Formula  Symmetry  System  Theory  Remark  Result  measured
Ge₄SnSiN₈  R3m  neutral Ge-site vacancy (4-fold site), supercell of 28 atoms  DFT (PBEsol)  -  net spin magnetisation per cell 4 Bohr magnetons; largest local spin magnetic moment μ_spin 0.605 Bohr magnetons  -
ZnCuNi₂  Fm-3m  -  DFT (PBE)  -  calculated bandgap 0.00 eV  -
EuCa(11-20)  P-6m2  11.7 Å thick  DFT (PBE)  -  mean distance to the closest neighbouring atom 3.830 Å; z_max − z_min of the slab's atomic positions 9.983 Å; minimum nearest-neighbour distance 3.789 Å  -
CuCo(1 0 0)  C2/m  8.2 Å thick  MEAM (force field)  -  E_surf 1.40 J m-2  -
InS  P63/mmc  sheet, 4 layers  DFT (PBE)  -  calculated minimum vertical band gap 1.168 eV  bulk InS (orthorhombic, Pnnm): smallest direct gap 2.58 eV (single crystal, 10 K, optical absorption)
Li₂SiO₃  Cmc2₁  neutral Si-site vacancy, supercell of 36 atoms  r2SCAN meta-GGA  -  net spin magnetisation per cell 2 Bohr magnetons; largest local spin magnetic moment μ_spin 0.774 Bohr magnetons  -
Sb₄Se₃S₃  P2/m  -  PBE+D3(BJ)  -  cell volume per atom 24.9 Å^3/atom  -
HfNb₂TaC₃  R3m  neutral Hf-site vacancy, supercell of 28 atoms  DFT (PBEsol)  -  density of electronic states g(E) within roughly 0.4 eV on either side of the Fermi level 0.414 states/eV per atom  -
Cu2InAlO4  C2/m  -  SevenNet-l3i5 (machine-learned potential)  -  formation energy -1.56 eV atom⁻¹  -
beta′-MoO₃  -  neutral H at an interstitial site, Mo-rich limit, 32-atom supercell  PET-OMAD-S (machine-learned potential)  -  formation enthalpy -0.94 eV  -
calcite-type InBO₃  R-3c  neutral In-site vacancy, supercell of 40 atoms  TPSS  -  net spin magnetisation per cell 3 Bohr magnetons; largest local spin magnetic moment μ_spin 0.267 Bohr magnetons  -
Al  -  film with its surfaces parallel to the (111) planes, approx. thickness 9 Å, In instead of the outermost Al  r2SCAN meta-GGA  -  mean distance to the closest neighbouring atom 2.825 Å; thickness d from the bottommost to the topmost atom 7.851 Å; distance from a substituent to the closest unsubstituted atom of the slab 3.204 Å  -
Ga₂S₃(1 0 0)  Imm2  3.6 Å thick  HSE06 hybrid DFT  -  VBM depth below vacuum 6.89 eV  -
Sc₂MgS₄  I4₁/amd  Pb replacing Sc, substitution level 1/8  DFT (PBEsol)  -  substitution energy 4.77 eV  -
InAl₃N₄  Pm-3m  -  MACE-MPA-0 (machine-learned potential)  -  cell volume per atom 9.9 Å^3/atom  -
Ti₂ZrPb₃O₉  P4mm  Li replacing Pb (site 3 of 3), substitution level 1/6  DFT (PBE)  -  cell length a 3.879 Å; unit-cell parameter c 14.20 Å; mean dopant-site bond length (CN = 4) 2.049 Å; relative change in volume per atom -1.089 %  -
wilkmanite (Ni3Se4)  C2/m  S substituting for Se (5-fold site), 6.25% S  DFT-LDA  -  density of electronic states g(E) within roughly 0.4 eV on either side of the Fermi level 0.638 states/eV per atom  -
YScAs2  P4/mmm  -  DFT (PBEsol)  -  cell length a 3.961 Å; unit-cell parameter c 5.594 Å; crystal density 5.367 g/cm3; mean distance to the closest neighbouring atom 2.797 Å; minimum nearest-neighbour distance 2.797 Å  -
hexagonal FeGe(10-10)  -  5.7 Å thick  DFT (PBE)  -  density of electronic states g(E) within roughly 0.2 eV on either side of the Fermi level 0.631 states/eV per atom; spin polarisation near the Fermi level -42.88 %; largest local spin magnetic moment μ_spin 2.140 Bohr magnetons  -
Pb₂SSe  R-3m  neutral S-site vacancy, supercell of 28 atoms  r2SCAN meta-GGA  -  calculated largest Eg near the Fermi energy 0.535 eV; calculated energy of the lowest unoccupied state relative to the highest occupied state 0.535 eV  undoped PbS0.5Se0.5 (alloy, Fm-3m): band gap 0.33 eV (300 K)
ullmannite-type NiSbSe(0 0 1)  -  12.1 Å thick  DFT (PBE)  -  WF 4.57 eV  -
YMg₄Ca  F-43m  Mn replacing Mg, substitution level 1/16  r2SCAN meta-GGA  doubtful  net spin magnetisation per cell 4.457 Bohr magnetons  -
orthorhombic NiGe  Pnma  (100) surface, 10.8 Å film  DFT (PBEsol)  -  WF 4.70 eV  -
AlMoB MAB phase  -  neutral Al-on-B antisite defect, supercell of 30 atoms  r2SCAN meta-GGA  -  density of electronic states g(E) within roughly 0.4 eV on either side of the Fermi level 0.200 states/eV per atom  -